{"formula": "Hg4S5Zn", "sg": "R3m", "xc": "r2SCAN+rVV10", "remark": "doubtful: so small a gap may close between the k-points", "computed band gap [eV]": 0.07}
{"formula": "cinnabar-phase CdTe", "xc": "r2SCAN", "computed band gap [eV]": 0.59, "measured": "CdTe (F-43m): band gap 1.4 eV (p-type electrode)"}
{"formula": "trigonal Te", "sg": "P3_121", "xc": "PBE+D3+SOC", "computed band gap [eV]": 0.00, "measured": "band gap 0.32 eV (trigonal, quoted from earlier literature)"}
{"formula": "InN2Sc", "sg": "R-3m", "case": "external pressure of 4 GPa", "xc": "PBEsol", "computed band gap [eV]": 1.86}
{"formula": "Bi3Ga4InP2", "sg": "R3m", "xc": "PBE", "computed band gap [eV]": 0.00}
{"formula": "As3BGa2", "sg": "P3m1", "xc": "HSE06", "computed band gap [eV]": 0.76}
{"formula": "CoGe2Ni2PtSi2", "sg": "Pm", "case": "ε_biax = -1.5% in the (010) plane, all other strains zero", "xc": "PBEsol", "computed band gap [eV]": 0.00}
{"formula": "Ge5SiSn2", "sg": "P3m1", "case": "shear strain of +2.4% between the [0001] and [11-20] directions", "xc": "PBE+D3(BJ)", "computed band gap [eV]": 0.00}
{"formula": "Cd5SeTe4", "sg": "R3m", "case": "ε_biax = +1.6% in the (0001) plane, all other strains zero", "xc": "PBEsol", "computed band gap [eV]": 0.33, "measured": "unstrained Cd5SeTe4 (alloy, F-43m): band gap 1.43 eV (photoluminescence)"}
{"formula": "Bi2O2Se", "sg": "I4/mmm", "xc": "GW (G0W0 from PBE)", "computed band gap [eV]": 1.11}
{"formula": "half-Heusler TiCoSb", "sg": "F-43m", "case": "-2.4% uniaxial strain along [110]", "xc": "PBE0", "computed band gap [eV]": 2.04}
{"formula": "LuTl3", "sg": "Pm-3m", "xc": "WC", "computed band gap [eV]": 0.00}